compound; space group; case; method; V/N [Å³ per atom]; experimental value
ReO3-type WO3; -; -; DFT-PBE; 14.0; WO3 (P21/c): volume = 13.22 Å³/atom (diffraction)
AlScLa2O6; R-3, no. 148; -2% biaxial strain parallel to (0001); PET-OMat-S (machine-learned potential); 12.0; -
ordered Hf0.25Zr0.25Ti0.5O2; C222, no. 21; -; DFT-r2SCAN; 12.8; -
alpha-Ti; P63/mmc, no. 194; -; DFT-r2SCAN; 17.3; volume = 17.66 Å³/atom (diffraction)